Simulation summary

formula, symmetry, system, functional, remark, surface energy [J/m²], expt.
GeMoSi (010) surface, Cmmm, 16.2 Å thin film, MACE-MPA-0 (machine-learned potential), -, 1.68, -
Sn2SSe, R-3m, "(11-20) surface, 4.1 Å film", PET-MAD-S 1.6 (machine-learned potential), -, 0.12, -
CdHg4SeTe4 (11-20) surface, R3m, 6.8 Å thin film, PBE+D3(BJ), doubtful: it includes the strain energy of another functional's geometry, 0.41, -
InN3ScY (010) surface, Imm2, 7.0 Å thin film, SevenNet-l3i5 (machine-learned potential), -, 0.85, -
NbW (010) surface, Cmme, 9.1 Å thin film, GGA-PBEsol, -, 2.96, -
wurtzite GaAs, P63mc, "(10-10) surface, 3.4 Å film", r2SCAN meta-GGA, -, 0.50, "GaAs (zinc-blende, F-43m): surface energy = 0.86 J/m² ((110) face)"
CuO (101) surface, P42/mmc, 7.5 Å thin film, PET-OMat-S (machine-learned potential), -, 0.67, -
Mo (111) surface, -, 9.9 Å thin film, BLYP, doubtful: it includes the strain energy of another functional's geometry, 2.35, Mo (Im-3m): mean surface energy = 3 J/m²
Ge5STe4, Cm, "(010) surface, 4.1 Å film", MACE-MPA-0 (machine-learned potential), -, 0.16, -
FeNi6 (100) surface, C2/m, 4.1 Å thin film, PET-OMat-S (machine-learned potential), -, 2.32, -
D022 Al3Ti (100) surface, -, 3.8 Å thin film, PET-OMAD-S (machine-learned potential), -, 1.83, -
Nb2AsP, Imm2, "(010) surface, 6.8 Å film", PET-MAD-S 1.6 (machine-learned potential), -, 2.50, -
blue gold (AuIn2), -, "(110) facet, 6.9 Å thin film", GGA-PBE, doubtful: it includes the strain energy of another functional's geometry, 0.54, -
Cd2Pb3Se5 (010) surface, C2/m, 6.0 Å thin film, PET-MAD-S 1.6 (machine-learned potential), -, 0.16, -
AlIn4P4Sb (010) surface, Cm, 6.3 Å thin film, GGA-PBEsol, doubtful: it includes the strain energy of another functional's geometry, 0.70, -
MnP-type NiSi (001) surface, -, 10.9 Å thin film, MACE-MPA-0 (machine-learned potential), -, 1.89, -